Calculated properties

Compound  Space group  System  Theory  Remark  Formation energy [eV atom⁻¹]  experimental value
Zn2Cd2SeTe3  R3m, #160  4:4 superlattice  MACE-MPA-0 (machine-learned potential)  -  -0.51  -
Pt4NiCu3  P4/mmm, #123  -  DFT (LDA)  -  -0.10  -
CsRbBr2Cl4  P-3m1  3 + 3 superlattice  hybrid DFT (HSE06)  -  -1.11  -
AuMnS2  P2/c  -  DFT (r2SCAN)  doubtful: it includes the strain energy of another functional's geometry  -0.45  -
HfTiCo2Pd2In2  P4mm, #99  1:1 superlattice  PET-OMat-S (machine-learned potential)  -  -0.45  -
CdAs2  I4_122, #98  -  DFT (r2SCAN)  -  -0.15  formation enthalpy -23.4 kJ/mol (emf of a molten-salt cell)
Sr3Ca3SeTeS4  C2  2 + 2 superlattice  hybrid DFT (HSE06)  -  -2.18  -
Ni3Pd3Sn2  Pmm2, #25  1:1 superlattice  mBEEF  doubtful: it includes the strain energy of another functional's geometry  -0.31  -
Hf2Ti2In2AlGa  Pmm2, #25  1:1 superlattice  r²SCAN+SOC  -  -0.36  -
In2TeSe  R3m, #160  -  DFT (PBEsol)  -  -0.34  -
Ti3Ge  Pm-3n, #223  -  SCAN+rVV10  doubtful: it includes the strain energy of another functional's geometry  -0.47  -
HfMn2Co2Zn  Imm2, #44  1:1 superlattice  SevenNet-l3i5 (machine-learned potential)  not the ground state  -0.17  -
MoPt2Pd2  C2/m, #12  -  DFT (PBEsol)  -  -0.23  -
Co4PdPtNi6  P3m1, #156  1:1 superlattice  DFT (LDA)  doubtful: it includes the strain energy of another functional's geometry  0.09  -
Ti2TaVN2  P4mm  -  DFT (r2SCAN)  -  -1.29  -
TaFeNi2  P4/mmm, #123  -  SCAN  doubtful: it includes the strain energy of another functional's geometry  -0.17  -
Hf4AgHgN2  P-6m2, #187  1:1 superlattice  LDA+SOC  doubtful: it includes the strain energy of another functional's geometry  -1.18  -
ReB  I4_1/amd, #141  -  AM05  doubtful: it includes the strain energy of another functional's geometry  -0.13  -
Mg4Ru2CuAg  P4/mmm, #123  1:1 superlattice  PET-OMAD-S (machine-learned potential)  -  0.00  -
BaLi2Ga  R-3m, #166  -  WC  doubtful: it includes the strain energy of another functional's geometry  -0.22  -
Li2Au2Ni  Pmmn, #59  2:2 superlattice  DFT (PBEsol)  -  -0.24  -
FeRuSi4  Pmma  2 + 2 superlattice  PET-OMat-S (machine-learned potential)  -  -0.37  -
KAu2P  I-42d  -  DFT (PBEsol)  -  -0.32  -
Ru3AsP  P-3m1, #164  2:2 superlattice  DFT (r2SCAN)  -  -0.33  -
VPdPt4  C2/m, #12  -  DFT (PBEsol)  -  -0.31  -
BaSrMg4Cu2In2  P4mm, #99  1:1 superlattice  DFT (PBEsol)  -  -0.16  -
BaSrFeRuO6  F-43m, #216  1:1 superlattice  DFT (PBEsol)  not the ground state; doubtful: a reported test of magnetic order or of stability may not show what is said of it  -1.98  -
Pt2Pd2Fe3Co3  Pmn2_1, #31  2:2 superlattice  DFT (r2SCAN)  doubtful: it includes the strain energy of another functional's geometry  -0.09  -
SrCuGe2  Cmcm, #63  -  PET-MAD-S 1.6 (machine-learned potential)  -  -0.48  -
WSiO4  I4_1md, #109  -  MS1  doubtful: it includes the strain energy of another functional's geometry  -2.04  -
Sc2Se3  -  sheet  r²SCAN+D3(BJ)  -  -1.87  -
Ti4GaCuZn6  P2/m, #10  1:1 superlattice  hybrid DFT (HSE06)  -  -0.26  -